Computed values

Cd2PH (P-6m2), at 6 GPa
functional: r2SCAN
theoretical band gap: 0.2 eV

rock-salt HfC (Fm-3m)
functional: PET-OMAD-S (machine-learned potential)
remark: without LO-TO splitting
highest zone-center phonon: 401 cm⁻¹

Zn2SeTe (P3m1), -0.5% biaxial strain in the (11-20) plane
functional: PBE+D3
lowest optical phonon at the zone centre (negative if imaginary): 30.06 cm⁻¹

Hf$_5$Sc (P$\bar{6}$2m), pressurized to 2 GPa
functional: PBE
lattice constant a: 5.530 Å
lattice constant c: 5.016 Å
density: 11.72 g/cm³
mean distance to the nearest neighbour: 3.108 Å
shortest distance from Hf to its first shell of neighbours: 3.104 Å
longest distance from Hf to its first shell of neighbours: 3.246 Å

InSb$_3$Te$_6$, two-dimensional (2D) nanosheet
functional: SCAN
remark: doubtful
electron affinity: 4.8 eV

Al3Pt2 (P-3m1)
functional: PBE
density: 9.611 g/cm³
mean distance to the nearest neighbour: 2.528 Å
lattice constant a: 4.241 Å
lattice constant c: 5.226 Å
mean distance from the Pt site to its 11 nearest neighbours: 2.722 Å
measured: a = 4.207, c = 5.173 Å (Ni2Al3 type, powder XRD with LaB6 standard); Al3Pt2 (phase not stated): density 9.862 g/cm³ (phase stable below 1794 K, X-ray)

GaAlBi2 (P3m1), +3% biaxial strain in the (0001) plane, other dimensions held
functional: PET-OMAD-S (machine-learned potential)
energy relative to the unstrained cell: 16.58 meV/atom
mean in-plane stress, positive in tension: 2.571 GPa

β-indium monoselenide, under biaxial strain of +0.8% in the (0001) plane
functional: PBE+D3
remark: without LO-TO splitting
highest zone-center phonon: 224 cm⁻¹
measured: unstrained InSe (P63/mmc): highest zone-centre phonon 227 cm⁻¹ (micro-Raman at room temperature)

AgInSTe (I2$_1$2$_1$2$_1$)
functional: PET-OMat-S (machine-learned potential)
formation energy: -0.3 eV per atom

HfO$_2$PbS (P4/mmm)
functional: r2SCAN
theoretical band gap: 1.8 eV

ordered AlP$_{0.25}$As$_{0.75}$ (Pmm2)
functional: PBEsol
transverse speed of sound in a polycrystal: 3.474 km/s
elastic Debye temperature: 409.2 K

ordered AlP$_{0.2}$As$_{0.6}$Sb$_{0.2}$ (Cm)
functional: GFN1-xTB (tight binding)
elastic Debye temperature: 319.2 K